cesium hexafluorogermanate (Cs2GeF6) (space group Fm-3m, cubic), (110) surface, thickness t = 13.0 Å by PBE => E_vac − E_VBM 8.00 eV
sellaite (magnesium fluoride), (001) surface, thickness t = 13.7 Å by rVV10 => E_vac − E_VBM 7.95 eV
yttrium trifluoride (YF3) (space group P-3m1, trigonal), (10-10) surface, thickness t = 13.6 Å by PBEsol => E_vac − E_VBM 8.95 eV
ilmenite-type ZnSnO3 (space group R-3), (0001) surface, 14.3 Å film by PBEsol => E_vac − E_VBM 7.04 eV
WMo3S8 (space group Cm, monoclinic), 2D form, 2 layers thick by PBE (remark: doubtful) => E_vac − E_VBM 5.43 eV
(10-10)-oriented ScGaN2 surface (space group R-3m, rhombohedral), thickness t = 3.6 Å by optB88-vdW => E_vac − E_VBM 4.66 eV
(11-20)-oriented In4AlPAs4 surface (space group R3m, rhombohedral), thickness t = 8.6 Å by PBE+D3 => E_vac − E_VBM 5.02 eV
BN (space group P-6m2), sheet, 1 layer by SCAN => E_vac − E_VBM 6.09 eV
(010)-oriented MgCdZn2O4 surface (space group Cm, monoclinic), thickness t = 5.0 Å by HSE06@PBE => E_vac − E_VBM 7.06 eV
(100)-oriented Sr2HfTiO6 surface (space group I4/m, tetragonal), thickness t = 5.7 Å by PBE => E_vac − E_VBM 5.35 eV
ZrNBr (space group Pmmn), sheet, 3 layers by r2SCAN+D3(BJ) => E_vac − E_VBM 6.69 eV
ε-indium monoselenide, 2D form, 3 layers thick by PBE+D3(BJ) => E_vac − E_VBM 5.48 eV
SnSSe (space group P3m1), sheet, 2 layers by LDA => E_vac − E_VBM 6.44 eV
rutile HfO2 (space group P42/mnm), (100) surface, 7.2 Å film by PBEsol => E_vac − E_VBM 7.56 eV
Mg5S3Se2 (space group Cm), (010) surface, 4.1 Å film by r2SCAN => E_vac − E_VBM 6.88 eV
(110)-oriented zincblende boron phosphide surface, thickness t = 6.4 Å by PBE => E_vac − E_VBM 5.77 eV
(111)-oriented cuprite copper(I) oxide surface, thickness t = 9.8 Å by AM05 => E_vac − E_VBM 4.90 eV; vs measured: ionisation energy 5.78 eV ((111) face, 90 K, 6 eV laser photoemission)
(11-20)-oriented NaSnN surface (space group P63mc, hexagonal), thickness t = 8.3 Å by vdW-DF-C09 => E_vac − E_VBM 3.23 eV
(10-10)-oriented 2H-silicon carbide surface, d_slab = 8.0 Å, hydrogen termination by PBE => E_vac − E_VBM 5.00 eV
SnGeSeTe (space group P21/m, monoclinic), 2D form, 2 layers thick by HSE06@PBE => E_vac − E_VBM 4.82 eV
MoSeTe (space group P-3m1), sheet, 2 layers by PBE+D3(BJ) => E_vac − E_VBM 4.11 eV
(11-20)-oriented CuPt-ordered InAlP2 surface (space group R3m, rhombohedral), thickness t = 8.0 Å by PBE0@PBE => E_vac − E_VBM 6.30 eV
SrCaCd4Sb4 (space group C2/m), (010) surface, 9.4 Å film by AM05 => E_vac − E_VBM 3.82 eV
(11-20)-oriented Si2GeSn surface (space group R3m, rhombohedral), d_slab = 6.2 Å, hydrogen termination by PBE+D3 => E_vac − E_VBM 4.77 eV
(110)-oriented Na2ClF surface (space group P4/mmm, tetragonal), thickness t = 5.3 Å by PBEsol => E_vac − E_VBM 6.83 eV
Ge2PBr (space group Pmn21, orthorhombic), 2D form, 1-layer-thick film by LDA => E_vac − E_VBM 5.73 eV
(100)-oriented Cd5S2Se2Te surface (space group I-4m2, tetragonal), thickness t = 8.6 Å by HSEsol => E_vac − E_VBM 6.00 eV
(11-20)-oriented AlGaMgO4 surface (space group R3m, rhombohedral), thickness t = 6.3 Å by BLYP => E_vac − E_VBM 5.90 eV
GaAlAs2 (space group P3m1), (11-20) surface, 4.0 Å film by r2SCAN+D4 => E_vac − E_VBM 5.86 eV
(10-10)-oriented Mg2ZnO3 surface (space group P-3m1, trigonal), thickness t = 5.2 Å by PBEsol => E_vac − E_VBM 5.59 eV
(11-20)-oriented Al2NP surface (space group R3m, rhombohedral), thickness t = 8.6 Å by HSE06 => E_vac − E_VBM 5.42 eV
rubidium fluorosilicate (Rb2SiF6) (space group Fm-3m, cubic), (110) surface, thickness t = 6.1 Å by HSE06@PBE => E_vac − E_VBM 9.81 eV